Calculated properties

orthorhombic Sn2Si [Imma], +0.5% uniaxial deformation along [010]; vdW-DF; average volume per atom 32.7 Å3/atom
HT-clinoenstatite MgSiO3; PBE; average volume per atom 10.5 Å3/atom [lab value: MgSiO3 (Pbca): volume = 10.43 Å³/atom (diffraction)]
rhombohedral Ge9Si [R3m], (0001) biaxial strain, ε = -0.5%; GFN1-xTB (tight binding); average volume per atom 24.0 Å3/atom
trigonal SnMnBa2O6 [P-3m1], +0.5% uniaxial deformation along [0001]; MACE-MPA-0 (machine-learned potential); average volume per atom 15.8 Å3/atom